At the DFT-r2SCAN level, MgZn$_{2}$F$_{6}$ in P$\bar{3}$1m, no. 162 shows a cell volume per atom of 11.1 Å3/atom. At the optB88-vdW level, MoCoAl$_{5}$ in P4/mmm, no. 123 shows a cell volume per atom of 15.3 Å3/atom. At the DFT (LDA) level, GaS in R3m shows a cell volume per atom of 20.7 Å3/atom. As measured, GaS (P63/mmc) has a volume of 21.57 Å³/atom (diffraction). According to PET-OMAD-S (machine-learned potential), Ge$_{4}$SeTe$_{3}$ in P4/mmm, no. 123 has a cell volume per atom of 24.7 Å3/atom. According to SevenNet-0 (machine-learned potential), Pb$_{4}$SSe$_{2}$Te in P2/m, no. 10 has a cell volume per atom of 30.7 Å3/atom. According to SevenNet-0 (machine-learned potential), Ta$_{3}$Nb$_{3}$Pt$_{2}$ in R32, no. 155 has a cell volume per atom of 17.6 Å3/atom. At the HSEsol level, CrIr$_{3}$ in Pm$\bar{3}$m, no. 221 shows a cell volume per atom of 13.5 Å3/atom. According to PBEsol+U, MgCu$_{2}$SiO$_{3}$Se in Cm, no. 8 has a cell volume per atom of 13.8 Å3/atom.